Calculated properties

| Formula | Symmetry | System | expt. | Theory | Remark | Result |
|---|---|---|---|---|---|---|
| monoclinic La1 O6 Ta2 | No. 12 | (110) surface | - | DFT-r2SCAN | - | γ<sub>surf</sub> 0.98 J m-2 |
| Tl2Pd3S4 | Fmmm | interstitial H | - | the study of a defect (r²SCAN, against HSE06's band edges, with one trapped carrier's self-interaction removed) | - | defect formation energy E<sub>f</sub> (E<sub>F</sub> at midgap, most favorable chemical potentials) 0.93 eV |
| tetragonal B2 Ti1 | No. 141 | - | - | DFT-PBEsol | - | magnetic moment 0.00 μ_B/atom |
| CaSc4O6 | Cmcm | - | - | DFT-r2SCAN | - | crystal density 4.12 g/cm³; formation energy ΔE<sub>cp</sub> relative to the most competing phases 50 meV/atom; cohesive energy 6.66 eV atom⁻¹; density of states at the Fermi energy 0.32 per eV per atom |
| Sr5Ru3H16 | R3m | - | - | DFT-r2SCAN | - | crystal density 4.37 g/cm³; formation energy ΔE<sub>cp</sub> relative to the most competing phases 32 meV/atom; cohesive energy 3.34 eV atom⁻¹ |
| rhombohedral Al1 Zn1 | No. 166 | - | - | DFT-r2SCAN | - | crystal density 5.02 g/cm³; formation energy ΔE<sub>cp</sub> relative to the most competing phases 30 meV/atom; cohesive energy 2.50 eV atom⁻¹; density of states at the Fermi energy 0.29 per eV per atom |
| Na3SrBi4OSe7 | P1 | - | - | r²SCAN+rVV10 | - | crystal density 6.12 g/cm³; formation energy ΔE<sub>cp</sub> relative to the most competing phases 102 meV/atom; cohesive energy 3.31 eV atom⁻¹; density of states at the Fermi energy 0.18 per eV per atom |
| rock-salt HfC | - | - | HfC (phase not stated): mean surface energy = 2.13 J/m² (1723 K, multiphase equilibrium) | DFT-r2SCAN | - | Wulff-averaged surface energy 1.86 J m-2; largest {hkl} Wulff area fraction 100 %; flatness of the Wulff polyhedron 1; elongation of the crystal's equilibrium form 1; Wadell sphericity of the Wulff polyhedron 0.81; formation energy of a 5 nm nanoparticle -0.870 eV atom⁻¹ |
| TaIr2 | Pnma | (001) surface | - | DFT-r2SCAN | - | γ<sub>surf</sub> 2.66 J m-2 |
| triclinic Al5 Ga1 Se12 Zn4 | No. 1 | (1-10) surface | - | r²SCAN+rVV10 | may be polar | γ<sub>surf</sub> 0.67 J m-2 |
| monoclinic O6 P4 | No. 11 | (11-2) surface | - | r²SCAN+rVV10 | - | γ<sub>surf</sub> 0.10 J m-2 |
| tetragonal SnO | - | - | - | r²SCAN+rVV10 | the crystal is unstable | reaction energy for O<sub>2</sub> evolution 5.70 eV per molecule |
| tetragonal Li1 Se2 Tl1 | No. 122 | (110) surface | - | DFT-r2SCAN | - | γ<sub>surf</sub> 0.36 J m-2 |
| orthorhombic Bi1 O3 Sb1 | No. 33 | - | - | DFT-HSE06 | - | calculated minimum direct band gap 3.42 eV |
| tetragonal Cs1 Hf3 Ir8 Ru3 Sb2 | No. 123 | - | - | DFT-r2SCAN | - | heat of formation -0.55 eV atom⁻¹ |
| zircon-type ScAsO<sub>4</sub> | No. 141 | - | - | r²SCAN+rVV10 | - | heat of formation -2.53 eV atom⁻¹ |
| ScZr3C2 | P-3m1 | - | - | DFT-r2SCAN | - | crystal density 5.44 g/cm³; formation energy ΔE<sub>cp</sub> relative to the most competing phases 47 meV/atom; cohesive energy 6.75 eV atom⁻¹; density of states at the Fermi energy 0.44 per eV per atom |
| stannite Cu<sub>2</sub>ZnSnS<sub>4</sub> | - | - | Cu2ZnSnS4 (I-4): volume = 20.02 Å³/atom (293 K, diffraction) | r²SCAN+rVV10 | - | cell volume per atom 19.6 Å³ per atom |
| orthorhombic Ba1 Bi2 O6 | No. 62 | - | - | the study of doping limits (r²SCAN, against HSE06's band edges) | - | n-type dopability limit below the conduction-band minimum (CBM) -1.60 eV |
| tetragonal Cd5 Hg2 Se6 Te3 Zn2 | No. 119 | - | - | r²SCAN+rVV10 | - | heat of formation -0.57 eV atom⁻¹ |
| triclinic Cs2 Hg1 Si1 Te4 | No. 2 | - | - | DFT-HSE06 | - | calculated band gap 2.03 eV |
| tetragonal Hf1 Ni2 Pt1 | No. 123 | neutral missing Ni atom (VNi), Ni-rich regime | - | DFT-r2SCAN | - | E<sub>f</sub> 1.63 eV |
| Ba16Cu7ThHfTe7O48 | Amm2 | - | - | r²SCAN+U | - | modulus of elasticity in shear 50 GPa; elastic modulus 131 GPa |
| KScTe2 | I41/amd | - | - | DFT-r2SCAN | - | magnetic moment 0.00 μ_B/atom |